DFT results

According to r2SCAN+rVV10, monoclinic CsCaPS4 (P21/m) has a volume of 26.7 Å³/atom.
According to r²SCAN, monoclinic CrRh2Te4 (C2/m) has a volume of 23.4 Å³/atom.
At the r2SCAN+rVV10 level, orthorhombic SmBr3 (samarium(III) bromide) (Cmcm) shows a volume of 29.1 Å³/atom.
According to r²SCAN, monoclinic AgS2O6F2 (silver(II) fluorosulfate) (P21/c) has a volume of 15.0 Å³/atom.
According to r2SCAN+rVV10, triclinic C4H12BKO12Sr (P1) has a volume of 9.1 Å³/atom.
According to r²SCAN, BaVS3 (Cc) has a volume of 23.7 Å³/atom. When BaVS3 (P63/mmc) is measured, the volume is 21.97 Å³/atom (diffraction).
At the r²SCAN level, hexagonal InNbS2 (P-6m2) shows a volume of 20.2 Å³/atom.
According to r²SCAN, triclinic US2O9 (P-1) has a volume of 14.3 Å³/atom.
According to r²SCAN, α-hexacelsian (barium aluminosilicate) has a volume of 14.6 Å³/atom. Experiment gives BaAl2Si2O8 (P21/c) a volume of 14.35 Å³/atom (diffraction).
According to r2SCAN+U, MgTaMoO6 (P42nm) has a volume of 11.2 Å³/atom.
According to r2SCAN+U, BaCoTeO6 (C2) has a volume of 14.4 Å³/atom.
At the r²SCAN level, monoclinic Ag2B2Se3S (C2) shows a volume of 18.3 Å³/atom.
At the r2SCAN+U level, double perovskite La2CoFeO6 (R-3) shows a volume of 11.6 Å³/atom.
According to r2SCAN+U, monoclinic NaNi(SO4)F·2H2O (P21/m) has a volume of 9.5 Å³/atom.
At the r²SCAN level, tetragonal BaLaFe2O6 (P4/mmm) shows a volume of 12.1 Å³/atom.
According to r2SCAN+U, orthorhombic Mg2VO3 (Immm) has a volume of 9.6 Å³/atom.
At the r2SCAN+rVV10 level, Sr2CuO2Br2 (I4/mmm) shows a volume of 19.4 Å³/atom. Experiment gives it a volume of 19.50 Å³/atom (diffraction).
At the r²SCAN level, Sr2PrCu2GaO7 (Ima2) shows a volume of 13.4 Å³/atom.
At the r²SCAN level, trigonal CaSnTeO6 (P312) shows a volume of 13.4 Å³/atom.
According to r2SCAN+U, orthorhombic FePdPt2O6 (Cmmm) has a volume of 11.2 Å³/atom.
At the r²SCAN level, monoclinic Li2In2SiS6 (Cc) shows a volume of 22.3 Å³/atom. In experiments on it, the volume is 21.87 Å³/atom (296 K, diffraction).
At the r²SCAN level, orthorhombic Bi2InS4 (Pbam) shows a volume of 24.8 Å³/atom.
According to r²SCAN, monoclinic Sm2Ta2O7Cl2 (C2/m) has a volume of 14.4 Å³/atom.
At the r²SCAN level, monoclinic Na3MoN3 (Cc) shows a volume of 15.0 Å³/atom.